DFT results

Task: estimate the HSE06 result for Ge1 Hg2 Te4 (I-4, no. 82).
Answer: calculated lowest direct bandgap 0.80 eV and calculated Eg (with SOC) 0.50 eV
As measured, it has a band gap of 0.4 eV (polycrystal, Goldsmid-Sharp estimate from the measured Seebeck maximum).

Task: estimate the r2SCAN result for the Sr-Co-Pd compound SrCo7Pd24 (Pm-3m, no. 221) (remark: the magnetic order is undecided).
Answer: largest local moment 2.36 μ_B, saturation magnetisation μ_0M_s 0.41 T, absolute DOS spin polarization at EF 48 % and energy by which FM order is favored over the best competing order -4 meV per magnetic atom

Q: What does r2SCAN give for the Fe-Zn compound Fe3Zn5 (Cmmm, no. 65)?
A: The average volume per atom is 12.8 A^3/atom.

Q: What does r2SCAN give for the (110) surface of Hf-Cu compound HfCu2 (I4/mmm, no. 139)?
A: The E_vac − EF is 4.33 eV.